Volume, by material and method

### Sr14Al8Ge3 (R-3)
| source | value | notes |
|---|---|---|
| r2SCAN | 33.18 Å³/atom | calculated |
| expt. | 33.15 Å³/atom | diffraction |

### C7H2BrF4NO (P-1)
| source | value | notes |
|---|---|---|
| r²SCAN+rVV10 | 11.55 Å³/atom | calculated |
| expt. | 12.15 Å³/atom | 143 K, diffraction |

### HoNiGa (Pnma)
| source | value | notes |
|---|---|---|
| r2SCAN | 17.39 Å³/atom | calculated |
| PBE | 17.76 Å³/atom | calculated |
| expt. | 17.76 Å³/atom | diffraction |

### C3H10Cl2N2Pd (Pbcm)
| source | value | notes |
|---|---|---|
| r²SCAN+rVV10 | 10.02 Å³/atom | calculated |
| expt. | 10.75 Å³/atom | 296 K, diffraction |

### VOF3 (P21/c)
| source | value | notes |
|---|---|---|
| r2SCAN | 13.59 Å³/atom | calculated |
| rVV10 | 13.37 Å³/atom | calculated |
| r²SCAN+D3(BJ) | 13 Å³/atom | calculated |
| PET-OMat-S+D3(BJ) (machine-learned potential) | 13.82 Å³/atom | calculated |
| PBE+D3(BJ) | 13.92 Å³/atom | calculated |
| expt. | 13.02 Å³/atom | 183 K, diffraction |

### Pb3O2(CO3) (Pnma)
| source | value | notes |
|---|---|---|
| r2SCAN | 16.32 Å³/atom | calculated |
| r²SCAN+rVV10 | 15.87 Å³/atom | calculated |
| expt. | 16.12 Å³/atom | diffraction |

### Sr2Cu(OH)6 (P21/c)
| source | value | notes |
|---|---|---|
| r²SCAN+U | 9.48 Å³/atom | calculated |
| r2SCAN | 9.48 Å³/atom | calculated |
| r²SCAN+rVV10 | 9.29 Å³/atom | calculated |
| expt. | 9.61 Å³/atom | 296 K, diffraction |

### C10H16N2O3S4 (C2/c)
| source | value | notes |
|---|---|---|
| HSE06+D3(BJ) | 10.39 Å³/atom | calculated |
| r²SCAN+rVV10 | 10.1 Å³/atom | calculated |
| SCAN+rVV10 | 9.904 Å³/atom | calculated |
| r²SCAN+D3(BJ) | 10.21 Å³/atom | calculated |
| rVV10 | 10.23 Å³/atom | calculated |
| expt. | 11.05 Å³/atom | 300 K, diffraction |